Calculated properties

[LDA] alpha-SnO (P4/nmm), +1.5% (001) biaxial strain: energy relative to the unstrained cell = 4.101 meV/atom, mean in-plane stress, positive in tension = 2.713 GPa
[PBEsol] HfZrS4 (P21/c): formation energy = -1.5 eV per atom
[GW (G0W0 from PBE)] wurtzite BeTe: calculated smallest direct gap = 3.792 eV; vs observed: BeTe (F-43m): smallest direct gap = 4.2 eV
[LDA] ZrSnSe4 (P2/m), lattice fixed to that of TiSnSe4: density of states within about 0.2 eV of the Fermi level = 0.272 states/eV per atom
[PBEsol] MnFe2Pt4Ni5 (Pmmm): volume = 12 Å³ per atom
[PBE] RuCo2NiSi8 (Cm), +2.25% [010]/[001] shear strain: density of states within about 0.4 eV of the Fermi level = 0.365 states/eV per atom, energy relative to the unstrained cell = 1.397 meV/atom, shear stress = 1.417 GPa
[PBE] AlVO4 (I-4m2), -0.5% (100) biaxial strain (remark: doubtful): hole mass (harmonic mean over directions) = 1.907 m_e
[PBEsol] Al8As7P (Pmm2): density = 3.542 g/cm³, mean distance to the nearest neighbour = 2.437 Å, lattice constant a = 4.001 Å, lattice constant b = 8.004 Å, lattice constant c = 11.29 Å, mean distance from the P site to its 4 nearest neighbours = 2.397 Å
[r2SCAN] beta-Si3N4 (P63/m), started as P63/m (remark: doubtful: it includes the strain energy of another functional's geometry): energy relative to the P31c structure = -3.17 meV/atom
[PBE] RbRu2Ge2 (Fddd), -1% (100) biaxial strain: calculated band gap = 0.0 eV
[PBEsol] LiCo2S2O2 (Cm), +1.6% (001) biaxial strain: volume = 12 Å³ per atom
[LDA] TiNbN2 (P2/m), +0.8% biaxial strain in the (001) plane: volume = 10 Å³ per atom
[PET-MAD-S 1.6 (machine-learned potential)] GePbCSn (Pmm2) (remark: doubtful: it relaxed to a cell whose proportions differ from the given one's by over 8%): shear modulus (Hill average) = 22.15 GPa, Young's modulus (Hill average) = 59.78 GPa, Poisson's ratio (Hill average) = 0.349, longitudinal speed of sound in a polycrystal = 3.623 km/s, transverse speed of sound in a polycrystal = 1.742 km/s, elastic Debye temperature = 204.0 K
[PBEsol] Sc2YBN4 (P3m1), at 8 GPa: volume = 13 Å³ per atom
[vdW-DF-cx] Ti2NbN3 (Cmcm): density of states within about 0.4 eV of the Fermi level = 0.407 states/eV per atom, energy relative to the I4/mmm order = -7.769 meV/atom
[PET-OMat-S (machine-learned potential)] Ti2CGe MAX phase (P63/mmc): volume = 13 Å³ per atom
[SevenNet-0 (machine-learned potential)] Sr2ZrRuO6 (P4/mcc): formation energy = -2.5 eV per atom
[PBE] CdZn3S2Te2 (P-4m2): formation energy = -0.6 eV per atom
[GFN1-xTB (tight binding)] wurtzite AlAs (remark: without LO-TO splitting): highest zone-center phonon = 343 cm⁻¹; vs observed: AlAs (zinc blende, F-43m): highest zone-centre phonon = 363 cm⁻¹ (Raman)
[GW (G0W0 from PBE)] ScGaAl2N4 (P4mm): calculated band gap = 2.0 eV
[PBE] Zn3HgS3Se (Pm): formation energy = -0.7 eV per atom
[r2SCAN] BeReN2 (P63/mmc): density of states within about 0.2 eV of the Fermi level = 0.518 states/eV per atom
[PW91] Fe2PtPd (I4/mmm): magnetic moment = 1.7 μB per atom
[r2SCAN] tetragonal BaFe2As2 (I4/mmm), +2.4% biaxial strain in the (001) plane, other dimensions held: density of states within about 0.2 eV of the Fermi level = 0.592 states/eV per atom
[HSE06@PBE] Sb4Se3Te3, sheet, biaxial strain ε_∥ = +4.5% (remark: doubtful): ionization energy = 5.4 eV
[SCAN] AlSb (P4/mmm) (remark: doubtful: it includes the strain energy of another functional's geometry): formation energy = 0.3 eV per atom; vs observed: AlSb (F-43m): formation enthalpy = -50.4 kJ/mol
[r2SCAN] Mn3Pt3SbP2 (P-6) (remark: doubtful: it includes the strain energy of another functional's geometry): formation energy = -0.4 eV per atom
[MACE-MPA-0 (machine-learned potential)] Ni4Au3Ag2Sn3 (P-3m1): lowest optical phonon at the zone centre (negative if imaginary) = 32.11 cm⁻¹
[r2SCAN] Cu6AlGe (Pmm2), -1% (100) biaxial strain: volume = 12 Å³ per atom
[r2SCAN] Si2C3 (I-4m2), +2.4% strain along [001], no Poisson relaxation: mean distance to the nearest neighbour = 1.831 Å, shortest distance from Si to its first shell of neighbours = 1.869 Å, longest distance from Si to its first shell of neighbours = 1.875 Å
[PET-OMAD-S (machine-learned potential)] W2MoO9 (Cmmm), +0.8% (001) biaxial strain: volume = 15 Å³ per atom
[r2SCAN] SnSi4C5 (I-4m2): elastic constant C13 = 127.2 GPa, elastic constant C33 = 360.9 GPa, elastic constant C44 = 206.1 GPa, Poisson's ratio (Hill average) = 0.180, Vickers hardness (empirical estimate) = 25.29 GPa, longitudinal speed of sound in a polycrystal = 10.04 km/s